Calculated properties

| crystal | space group | case | method | remark | ionization energy [eV] | experiment |
|---|---|---|---|---|---|---|
| Cu<sub>2</sub>GaAlO<sub>4</sub> | Pnnm, #58 | (001) slab, d<sub>slab</sub> = 5.8 Å | GGA-PBE | - | 4.77 | - |
| Cd<sub>2</sub>PCl | - | slab cut parallel to the (11-20) plane, around 9 Å in thickness, indices relative to the ordered structure's axes | HSE06@PBE | - | 5.80 | - |
| Bi<sub>2</sub>Sb<sub>2</sub>Se<sub>3</sub>S<sub>3</sub> | Cm, #8 | two-dimensional (2D) nanosheet, 2 ML | WC | doubtful | 5.71 | - |
| zinc-blende GaSb | F-43m | (110) surface, 4.3 Å film | HSE | - | 5.21 | ionisation energy = 4.79 eV (single crystal, (110) face, 1x1 surface) |
| Sb<sub>2</sub>Ge<sub>3</sub>O<sub>9</sub> | - | Si-on-Ge substitution in a sheet, substitution level 1/6 | r²SCAN | - | 6.68 | - |
| ε-gallium selenide | - | two-dimensional (2D) nanosheet, 3 ML | LDA | - | 5.47 | GaSe (P-6m2): ionisation energy = 5.4 eV (ultraviolet photoemission in ultrahigh vacuum) |
| MoSSe | Pnma, #62 | two-dimensional (2D) nanosheet, 4 ML | HSE06@PBE | - | 5.26 | - |
| Cd<sub>3</sub>Se<sub>2</sub>Te | P6<sub>3</sub>mc, #186 | (10-10) slab, d<sub>slab</sub> = 7.6 Å | HSE06@PBE | - | 5.81 | - |